First-principles data

Compound; Symmetry; System; expt.; Functional; Remark; Result
Ir2Pt; I4/mmm; -; -; DFT-HSE06; -; density of states within about 0.4 eV of the Fermi energy 0.886 states/eV per atom
orthorhombic GdTiO3; -; -; a = 5.402, b = 5.697, c = 7.68 Å (orthorhombic perovskite (GdFeO3 type), Pbnm setting, on the paper's own axes); DFT-PBEsol; doubtful; "lattice constant a 5.619 Å; unit cell dimension b 7.642 Å; cell parameter along the c axis 5.340 Å; density ρ 7.332 g/cm3; mean nearest-neighbour (NN) spacing 2.062 Å; separation of the closest pair of atoms 1.994 Å"
lithium niobite; R3m; substitutional Ti on the Nb site, sublattice concentration 1/13; -; DFT-r2SCAN; -; energy of substitution -0.53 eV
U2O2Te; I4/mmm; (101) face, t_film = 7.4 Å; -; vdW-DF2; doubtful: it includes the strain energy of another functional's geometry; γ_surf 0.71 J m-2
V3C2; Cmcm; Fe substituting for V (4-fold site), 1 in 18; -; DFT-r2SCAN; -; "lattice constant a 2.904 Å; unit cell dimension b 9.395 Å; cell parameter along the c axis 7.044 Å; average of the 4 shortest interatomic distances from the doping site 1.936 Å; change in average atomic volume -0.932 %"
PtSe2Br2; C2/m; two-dimensional crystal, thickness 1 layer; -; GW (G0W0 from r2SCAN); -; calculated bandgap 1.97 eV
YSc2PtGa3Ge2; Amm2; -; -; SevenNet-0 (machine-learned potential); -; formation energy -0.84 eV/atom
C40 tungsten disilicide; -; substitutional Mo on the Si site, sublattice concentration 1/18; -; TM; doubtful: it includes the strain energy of another functional's geometry; energy of substitution 2.74 eV
Ni5B3; Fmmm; substitutional Pt on the Ni site (4-fold site), sublattice concentration 1/20; -; PET-OMat-S (machine-learned potential); -; energy of substitution 1.14 eV
Sr2Pd3Au3Ga2; C2/m; -; -; DFT (LDA); doubtful: it includes the strain energy of another functional's geometry; formation energy -0.60 eV/atom
CrB-type LaGa; -; (100) face, t_film = 8.9 Å; -; MS-PBEl; doubtful: it includes the strain energy of another functional's geometry; γ_surf 0.97 J m-2
Ta2Sn; I4/mmm; (001) face, t_film = 9.0 Å; -; DFT-HSE06; -; density of states within about 0.2 eV of the Fermi energy 0.653 states/eV per atom
Sc5IrNi4; P4/mmm; -; -; PET-OMat-S (machine-learned potential); -; formation energy -0.61 eV/atom
CoTeO3; Pnma; (001) surface, 5.3 Å film; -; r2SCAN+rVV10; "not the ground state; doubtful: it includes the strain energy of another functional's geometry"; γ_surf 0.62 J m-2
Sr3AlO; Pm-3m; -; -; DFT-r2SCAN; -; "lattice constant a 5.167 Å; density ρ 3.682 g/cm3; mean nearest-neighbour (NN) spacing 2.797 Å; average distance from Al to its 12 nearest neighbors 3.653 Å"
Rb4ZnCdPbSn; Cm; -; -; DFT-PBEsol; -; mean atomic volume 39.5 A^3/atom
GaAlS3; Pnma; (010) face, t_film = 7.1 Å; -; HISS; -; ionization potential 7.84 eV
Hf2NbAl; Cmcm; neutral Nb antisite on the Hf site, relative to the pure elements, supercell of 32 atoms; -; PET-MAD-S 1.6 (machine-learned potential); -; formation enthalpy 0.08 eV
PdCrO4; I41md; (110) face, t_film = 6.7 Å; -; DFT (LDA); -; total magnetic moment per atom 0.10 μB/atom
CoSn8; P-62m; -; -; DFT-r2SCAN; -; formation energy 0.17 eV/atom
Ta2NbAl9; I4/mmm; substitutional Pb on the Al site (site 4 of 4), sublattice concentration 1/36; -; DFT-PBEsol; -; energy of substitution 2.30 eV
H3SBr; R3m; -; -; HSE06+D3; -; "lattice constant a 5.491 Å; cell parameter along the c axis 9.075 Å; density ρ 2.418 g/cm3; mean nearest-neighbour (NN) spacing 1.556 Å; average distance from S to its 3 nearest neighbors 1.383 Å"
MgCu2SiS2Se2; C2; substitutional N on the S site, sublattice concentration 1/8; -; DFT-HSE06; doubtful; "net spin magnetization integrated over the cell 0.499 μB; largest atomic spin magnetic moment 0.140 μB"
Mo2SSe3; P3m1; -; -; DFT (LDA); -; "calculated max. energy gap near E_F 0.722 eV; calculated ε(lowest unoccupied) − ε(highest occupied) 0.722 eV"
TaIr; P4/mmm; neutral H at an interstitial site, 32-atom simulation cell, Ta-rich chemical potentials; -; DFT-HSE06; doubtful: it includes the strain energy of another functional's geometry; formation enthalpy 0.07 eV
VMo2; I4/mmm; (001) face, t_film = 18.4 Å; -; DFT-PBEsol; -; γ_surf 3.90 J m-2
Nb2W2S7Se; P3m1; -; -; r2SCAN+D3(BJ); -; density of states within about 0.4 eV of the Fermi energy 0.359 states/eV per atom
Cs3GaF6; R-3; (11-20) face, t_film = 6.7 Å; -; DFT (LDA); -; ionization potential 6.52 eV
Bi2S2Se; -; neutral Bi vacancy in a sheet, cell size N_atoms = 35; -; DFT (LDA); doubtful; electron work function 6.39 eV
La3Pd; Pnma; (100) face, t_film = 3.6 Å; -; DFT-PBEsol; -; electron work function 3.02 eV
Y2Fe2CSi2; C2/m; -; -; DFT-PBEsol; -; mean atomic volume 14.9 A^3/atom
Ta6Nb; R-3; (11-20) face, t_film = 12.3 Å; -; DFT-r2SCAN; -; density of states within about 0.2 eV of the Fermi energy 1.335 states/eV per atom